Calculated properties

Calculations on K₇NbAs₄ in Pmn2₁ with HSE06 yield a calculated width of the largest electronic gap close to EF of 1.775 eV and a calculated HOMO-LUMO gap of 1.775 eV. Measurements on it find a band gap of 1.8 eV.
Calculations on K₃MoO₃F₃ in R3 with HSE06 yield a calculated width of the largest electronic gap close to EF of 5.729 eV and a calculated HOMO-LUMO gap of 5.729 eV.
Calculations on Sc₄Cu₄PO₇ in P6̄m2 (middle pair) with HSE06 (remark: doubtful: the cells may be in different spin or electronic states, so their differences needn't come from the stated change) yield a calculated width of the largest electronic gap close to EF of 2.221 eV, a calculated HOMO-LUMO gap of 0.000 eV, a net spin magnetisation per cell of 0.500 μ_B and a maximum spin magnetic moment on a single atom of 0.078 μ_B.
Calculations on ZrSSe in P2/m with HSE06+D3(BJ) yield a calculated width of the largest electronic gap close to EF of 1.138 eV and a calculated HOMO-LUMO gap of 1.138 eV. In the lab, ZrSSe (alloy, P-3m1) shows a band gap of 1.32 eV (optical absorption).
With HSE06, we obtain for Ba₃SiO₅ in P4̄3m a calculated width of the largest electronic gap close to EF of 4.426 eV and a calculated HOMO-LUMO gap of 4.426 eV.
With HISS, we obtain for chalcopyrite CuBS₂ a calculated width of the largest electronic gap close to EF of 3.205 eV and a calculated HOMO-LUMO gap of 3.205 eV. Measurements on CuBS2 (I-42d) find an optical gap of 3.61 eV (at an unstated temperature, by diffuse reflectance, on a powder).
Calculations on CdZnTe2 in C2 with HSE06 yield a calculated width of the largest electronic gap close to EF of 1.775 eV and a calculated HOMO-LUMO gap of 1.775 eV.
With HSE06+D3(BJ), we obtain for HfSn2Se6 in R-3 a calculated width of the largest electronic gap close to EF of 0.852 eV and a calculated HOMO-LUMO gap of 0.852 eV.
With r2SCAN+rVV10, we obtain for Al₅PAsSb₃ in R3m a calculated width of the largest electronic gap close to EF of 0.785 eV and a calculated HOMO-LUMO gap of 0.785 eV.
With HSE06, we obtain for neutral Zn on the Mg site (site 1 of 2) in MgZnSiO₄ in C2/m (28-site supercell) a calculated width of the largest electronic gap close to EF of 4.951 eV and a calculated HOMO-LUMO gap of 4.951 eV.
With TM, we obtain for a Ti-for-Cu substitution in wurtzite-stannite Cu₂ZnGeS₄ in Pmn2₁ (site fraction 1/8) a calculated width of the largest electronic gap close to EF of 0.362 eV and a calculated HOMO-LUMO gap of 0.362 eV. In the lab, undoped Cu2ZnGeS4 (wurtz-stannite, Pmn21) shows a band gap of 2.25 eV (direct).
With r2SCAN, we obtain for a neutral O vacancy (next to 1 Si) in Hf2GeSiO8 in C2 (24-atom cell) a calculated width of the largest electronic gap close to EF of 2.852 eV and a calculated HOMO-LUMO gap of 2.852 eV.